Crystal & Symmetry & System & Method & Remark & Volume [Å³/atom] & measured \\
\hline
Cd$_2$HfTiO$_6$ & R3, no. 146 & - & MACE-MPA-0 (machine-learned potential) & - & 13.2 & - \\
Ga$_2$PAs & Pmc2$_1$, no. 26 & +1.2% uniaxial strain parallel to [010] & MACE-MPA-0 (machine-learned potential) & - & 22.4 & - \\
BaSnO2S & P4/mmm & - & SevenNet-0 (machine-learned potential) & - & 18.4 & - \\
CoPtCu$_2$ & Pmmm, no. 47 & - & PBEsol & - & 12.2 & - \\
Mo4SSeTe6 & Pm & +1% uniaxial strain along [010] & MACE-MPA-0+D3(BJ) (machine-learned potential) & - & 23.3 & - \\
Li$_2$AgSb & F-43m, no. 216 & - & PET-MAD-S 1.6 (machine-learned potential) & - & 18.1 & volume = 17.83 Å³/atom (diffraction) \\
MnFe$_2$CoNi$_8$ & P4/mmm, no. 123 & - & MACE-MPA-0 (machine-learned potential) & - & 11.2 & - \\
La3Pt2 & R-3 & - & r²SCAN & - & 27.9 & - \\
cubic CaZrO3 & Pm-3m & - & TPSS & - & 14.1 & volume = 12.99 Å³/atom (diffraction) \\
Cu$_{15}$Al$_4$ & P4/mmm, no. 123 & biaxial ε$_∥$ = +4.5%, (001) plane & r²SCAN & - & 12.4 & - \\
bcc Fe & Im-3m & - & r²SCAN+rVV10 & - & 11.6 & volume = 11.76 Å³/atom (298 K, diffraction) \\
W$_2$SSe$_3$ & P3m1, no. 156 & - & GFN1-xTB (tight binding) & - & 18.3 & - \\
Li2SrNb2O7 & I4/mmm & - & MACE-MPA-0 (machine-learned potential) & - & 12.4 & volume = 11.76 Å³/atom (diffraction) \\
CsSrF$_3$ & Pm-3m, no. 221 & - & PBEsol & - & 21.3 & - \\
PtPdGeSi & Pmc21 & - & PBEsol & - & 15.4 & - \\
TaNb$_5$As$_2$P$_4$ & Imm2, no. 44 & -0.5% uniaxial strain parallel to [001] & SevenNet-0 (machine-learned potential) & - & 16.8 & - \\
Ba$_2$RuPbO$_6$ & P4/mmm, no. 123 & - & r²SCAN & - & 14.8 & - \\
PbSnSSe & P4/mmm, no. 123 & - & PBE & - & 27.6 & - \\
HgZrTa$_2$O$_8$ & Cm, no. 8 & - & PBE & - & 13.8 & - \\
Li$_2$AgBi & F-43m, no. 216 & - & AM05 & - & 19.5 & volume = 19.10 Å³/atom (diffraction) \\
NiReS4 & P2/m & - & PBEsol & - & 14.9 & - \\
MgNi$_2$O$_4$ & Fddd, no. 70 & - & PBE & not the ground state & 10.2 & - \\
HfTiCr$_2$N$_4$ & P2/m, no. 10 & - & PBEsol & - & 9.4 & - \\
InGaAsSb & Pmm2, no. 25 & biaxial ε$_∥$ = -0.8%, (100) plane & PBEsol & - & 28.1 & - \\